Simulation summary

Crystal	Space group	System	Theory	Remark	Result	lab value
rhombohedral scandium zinc oxide (Sc₂ZnO₄)	#160	-	r2SCAN meta-GGA	-	hole effective mass mh* harmonically averaged over directions 1.113 mₑ	-
tetragonal ZrTaRu₂ intermetallic	#123	-	HSE06 hybrid DFT	-	frequency of the lowest Γ-point optical mode (negative values denote imaginary frequencies) 106.5 cm⁻¹	-
monoclinic zirconium sulfide (ZrS₂)	#11	-	HSEsol	-	calculated minimum vertical band gap 1.936 eV	-
rhombohedral calcium mercury bromide (CaHgBr₂)	#166	-	PET-MAD-S 1.6 (machine-learned potential)	-	average volume per atom 38.0 Å³/atom	-
rhombohedral scandium bismuth sulfide (ScBiS₃)	#161	-1.6% strain applied along the [11̄00] axis	HSE06 hybrid DFT	-	mean ε_trans 0.558 %	-
millerite (NiS)	R3m	-	PET-OMAD-S (machine-learned potential)	-	incompressibility 143 GPa	bulk modulus = 111 GPa (single crystal, single-crystal X-ray diffraction to 34.7 GPa)
trigonal mercury telluride (HgTe)	#154	-1% biaxial strain parallel to (112̄0)	AM05	-	E_strained − E_unstrained 1.409 meV/atom; mean biaxial stress (tension positive) -0.829 GPa	-
tetragonal strontium platinum silicide (SrPtSi₃)	#107	-	DFT (PBEsol)	-	intrinsic resistivity at 300 K 21.0 μΩ·cm	-
tetragonal cesium lithium zinc sulfide (CsLiZnS₂)	#119	-	DFT (PBEsol)	-	calculated minimum vertical band gap 2.639 eV	-
trigonal indium gallium arsenide (In₅GaAs₆)	#156	-	r2SCAN meta-GGA	-	mass density 5.488 g cm⁻³; average nearest-neighbor distance 2.596 Å; lattice parameter along the a axis 4.259 Å; c lattice constant 21.06 Å; average nearest-neighbor distance at the 4-coordinate As site 2.617 Å	-
tetragonal Hf₃TiRh₂ intermetallic	#99	-2.25% biaxial strain parallel to (001)	HSE06 hybrid DFT	-	calculated E_gap 0.00 eV	-
AlSCl	R3m	-	vdW-DF-cx	-	calculated minimum vertical band gap 3.834 eV	-
tetragonal ZrVAu intermetallic	#129	at a pressure of 2.5 GPa	HSE06 hybrid DFT	-	calculated E_gap 0.00 eV	-
rhombohedral B₆Si	#166	-	HSE06 hybrid DFT	-	average volume per atom 9.3 Å³/atom	B6Si (Pm-3m): volume = 10.06 Å³/atom (diffraction)
tetragonal magnesium cadmium mercury sulfide (MgCdHg₂S₄)	#121	-	DFT-LDA	-	heat of formation -0.66 eV/atom	-
rhombohedral strontium nitride (Sr₃N₂)	#167	-	r2SCAN meta-GGA	-	mass density 4.287 g cm⁻³; average nearest-neighbor distance 2.584 Å; lattice parameter along the a axis 6.628 Å; c lattice constant 17.77 Å; average nearest-neighbor distance at the 4-coordinate Sr site 2.646 Å	-
tetragonal strontium magnesium oxide (SrMgO₂)	#123	-	AM05	-	conduction-band effective mass 0.28 mₑ	-
monoclinic BaHfO₆PtSr	#8	-	MS0	doubtful	conduction-band effective mass 0.43 mₑ	-
HfZr4	Immm	-	DFT-LDA	doubtful: the cells may differ in a second way, such as a distortion that only some of them made, so their differences needn't come from the stated change	electronic DOS in a window of about ±0.2 eV centered on the Fermi energy 0.936 states/eV per atom	-
monoclinic Cu₂SSe₃SiZn	#8	-	HSE06 hybrid DFT	-	distance from selenium to the closest atom in its first coordination shell 2.292 Å; longest Se bond length in the first coordination shell 2.501 Å	-
tetragonal WMnIrRh intermetallic	#119	-	DFT (PBEsol)	not the ground state	average volume per atom 13.6 Å³/atom	-
hexagonal lanthanum indium silicide (LaInSi)	#194	-	r2SCAN meta-GGA	-	frequency of the lowest Γ-point optical mode (negative values denote imaginary frequencies) -71.29 cm⁻¹	-
ZrAuGa	F-43m	-	DFT (PBEsol)	-	conduction-band effective mass 0.37 mₑ	-
tetragonal Mn₃Pt₂ intermetallic	#123	-1% strain applied along the [100] axis	DFT (PBEsol)	not the ground state; doubtful	electronic DOS in a window of about ±0.2 eV centered on the Fermi energy 0.847 states/eV per atom; spin polarization ratio near the Fermi energy 16.18 %; maximum spin magnetic moment on a single atom 3.704 μB; E_strained − E_unstrained 1.028 meV/atom; uniaxial stress (tension positive) -1.730 GPa	-
rhombohedral palladium platinum fluoride (PdPtF₆)	#148	+0.5% strain applied along the [0001] axis	OFR2	-	average volume per atom 12.9 Å³/atom	unstrained PdPtF6 (R-3): volume = 13.11 Å³/atom (diffraction)
tetragonal yttrium iridium palladium carbide (Y₂IrPdC)	#123	-	PET-OMat-S (machine-learned potential)	without LO-TO splitting	highest phonon wavenumber at q = 0 (without LO–TO splitting) 882 cm⁻¹	-
monoclinic Al₂Li₂Se₃Te	#5	-	AM05	doubtful: it includes the strain energy of another functional's geometry	heat of formation -0.93 eV/atom	-
Ti2Nb2CN3	P4mm	-	DFT (PBEsol)	without LO-TO splitting	highest phonon wavenumber at q = 0 (without LO–TO splitting) 635 cm⁻¹	-
tetragonal iron tin germanide (Fe₆SnGe)	#123	-	r2SCAN meta-GGA	-	average volume per atom 13.2 Å³/atom	-
rhombohedral AsCaHZn	#166	-	DFT (PBEsol)	without LO-TO splitting	highest phonon wavenumber at q = 0 (without LO–TO splitting) 1297 cm⁻¹	-
HfIn2Pt2	C2/m	-	vdW-DF2	-	calculated E_gap 0.00 eV	-
rhombohedral rubidium scandium selenide (RbScSe₂)	#166	-	WC	-	conduction-band effective mass 0.61 mₑ	-